First-principles data

Formula, Symmetry, Case, Theory, Volume [Å³/atom], experiment
orthorhombic potassium aurate, "Cmcm, #63", biaxially strained by +1.5% in the (001) plane, DFT (PBEsol), 20, unstrained KAuO2 (Pmmm): volume 15.75 Å³/atom (diffraction)
tetragonal zinc telluride, "P42/mnm, #136", -, bond-order (force field), 30, ZnTe (F-43m): volume 28.22 Å³/atom (diffraction)